Calculated properties

Crystal  Space group  Case  Method  Remark  Total magnetic moment per atom [Bohr magnetons per atom]  observed
trigonal Fe7Co2  P-3m1  +0.5% (0001) biaxial strain  optPBE-vdW  -  2.34  -
α-TeVO4  -  +1% (100) biaxial strain  HSEsol  -  0.17  -
cubic Mo15Co  Pm-3m  +0.75% uniaxial strain parallel to [111]  PBEsol  -  0.09  -
trigonal TlNiAlF6  P312  -  mBJ  -  0.22  -
Mn2GeSn  P4/mmm  -  r2SCAN  not the ground state  1.34  -
hexagonal CrFeB4  P6/mmm  -  PBEsol  -  0.31  -
cubic Mn2FeAs  F-43m  +3% (110) biaxial strain  BEEF-vdW  doubtful  0.75  -
cubic Laves phase YCo2  -  +0.8% (111) biaxial strain  mBEEF  -  0.60  unstrained YCo2 (amorphous): saturation moment per atom 1.07 μB (approximate, moment per Co atom)
rhombohedral MnPt3O8  R-3m  -  ωB97X  -  0.25  -
monoclinic Fe2Te  C2/m  -  HSE06  -  1.97  -
FePt2Ni  P4/mmm  -0.5% uniaxial strain along [100]  PBEsol  -  1.16  -
orthorhombic Mn2CoPb3  Cmmm  -  WC  -  1.01  -
Co5PdNi2  R3m  at 10 GPa  SOGGA  -  1.21  -
orthorhombic Mn7LiCu4  Pmm2  -  r2SCAN  -  1.56  -
tetragonal FeCo2Si  P4/mmm  -  OFR2  -  1.34  FeCo2Si (L2_1 Heusler, Fm-3m): saturation moment per atom 1.492 μB (5 K, SQUID magnetometry)
USn3  P4/mmm  +3% biaxial strain in the (110) plane  HSE06  -  0.00  -